Calculated properties

Q: What does evGW@r2SCAN give for RuSSb (P21)?
A: The calculated band gap is 1.51 eV.

Task: estimate the DFT-HSE06 result for ThIrBi intermetallic (F-43m).
Answer: calculated band gap 0.00 eV

Q: What does DFT-HSE06 give for the (010) face of magnesium tin telluride MgSn5Te6 (C2/m) (d_slab = 19.8 Å)?
A: The calculated band gap is 0.62 eV.

Q: What does DFT-HSE06 give for the (100) surface of Ca2Hf3O8 (C2/m) (5.2 Å film)?
A: The calculated band gap is 4.39 eV.

Q: What does DFT-PBEsol give for the (101) surface of YCu4Zn2 (I4/mmm) (7.8 Å film)?
A: The calculated band gap is 0.00 eV.

Q: What does PBEsol+D3 give for AsPSb2Sr6 (Pmm2)?
A: The calculated band gap is 0.88 eV.

Q: What does HSE12s give for Au2Ge2Rh2S3Se5 (Cm)?
A: The calculated band gap is 0.88 eV.

Q: What does DFT-HSE06 give for the (001) face of Ta2NbW3Mo6 intermetallic (Immm) (d_slab = 20.1 Å)?
A: The calculated band gap is 0.00 eV.

Task: estimate the DFT-HSE06 result for the (110) face of Co3Pt2Al intermetallic (P4/mmm) (d_slab = 7.6 Å).
Answer: calculated band gap 0.00 eV

Task: estimate the EV93 result for a FSeY(101) slab (P4/nmm) (d_slab = 10.1 Å).
Answer: calculated band gap 2.04 eV

Q: What does HSE06@PBE give for LaSO (Cmce)?
A: The calculated band gap is 2.56 eV.
When it is measured, the optical gap is 2.56 eV (the onset of absorption within the sulphur pairs, at an unstated temperature, by diffuse reflectance, on a powder).

Task: estimate the DFT-HSE06 result for the (10-10) face of magnesium scandium boride MgSc2B6 (P6/mmm) (d_slab = 18.6 Å).
Answer: calculated band gap 0.00 eV

Task: estimate the DFT-HSE06 result for RhAu8 intermetallic (I4/mmm).
Answer: calculated band gap 0.00 eV

Q: What does HSEsol+SOC give for CaRhZn2 intermetallic (Cmcm)?
A: The calculated band gap is 0.00 eV.

Q: What does r2SCAN+D3(BJ)-ATM give for the cesium gold germanide Cs3AuGe4 (Pmmn)?
A: The calculated band gap is 1.09 eV.

Q: What does DFT-HSE06 give for the (10-11) face of Nb7Ir6 intermetallic (R-3m) (d_slab = 8.9 Å)?
A: The calculated band gap is 0.00 eV.

Q: What does DFT-r2SCAN give for Mg4SiGeO8 (F-43m)?
A: The calculated band gap is 4.76 eV.

Q: What does HSE12s give for ZrTl2Ga (Fmmm)?
A: The calculated band gap is 0.00 eV.

Task: estimate the TASK result for the barium tin fluoride BaSnF6 (Fm-3m).
Answer: calculated band gap 8.62 eV

Task: estimate the DFT (LDA) result for the barium calcium tin antimonide BaCa3Sn2Sb4 (C2).
Answer: calculated band gap 0.00 eV

Q: What does DFT-HSE06 give for AsN3O2Si4 (P1)?
A: The calculated band gap is 4.41 eV.

Task: estimate the HISS+SOC result for the (100) face of barium iridium arsenide BaIr2As2 (I4/mmm) (d_slab = 8.1 Å).
Answer: calculated band gap 0.00 eV

Task: estimate the DFT-HSE06 result for a (100) slab of Ag3Sn intermetallic (t_film ≈ 9 Å, surface ∥ parent {11-20}_hex, Pd replacing the outermost Ag).
Answer: calculated band gap 0.00 eV

Q: What does HSE03 give for the (010) face of MgNiIn intermetallic (Pnma) (d_slab = 10.7 Å)?
A: The calculated band gap is 0.00 eV.

Task: estimate the DFT-r2SCAN result for the (11-20) surface of Mg7In2 (P-31m) (5.5 Å film).
Answer: calculated band gap 0.00 eV

Q: What does DFT (LDA) give for the niobium telluride NbTe2 (P63/mmc)?
A: The calculated band gap is 0.00 eV.
In the lab, NbTe2 (C2/m) shows a band gap of 0 eV (a metal, no gap).

Q: What does DFT-r2SCAN give for LiNbIrAl intermetallic (F-43m)?
A: The calculated band gap is 0.28 eV.

Q: What does HSE12 give for the (100) face of LaAu3Al3 intermetallic (Pmmn) (d_slab = 8.8 Å)?
A: The calculated band gap is 0.00 eV.

Task: estimate the DFT-PBEsol result for the (11-20) surface of ScZr2Rh4Zn (R-3m) (11.2 Å film).
Answer: calculated band gap 0.00 eV

Task: estimate the r2SCAN+SOC result for the (100) face of Sc2Pt2Ga intermetallic (Immm) (d_slab = 6.3 Å).
Answer: calculated band gap 0.00 eV

Q: What does HSEsol give for the (010) surface of Ti2Nb3N5 (C2/m) (8.6 Å film)?
A: The calculated band gap is 0.00 eV.

Task: estimate the optB88-vdW result for the (110) face of MgIrRhAl intermetallic (F-43m) (d_slab = 10.7 Å).
Answer: calculated band gap 0.00 eV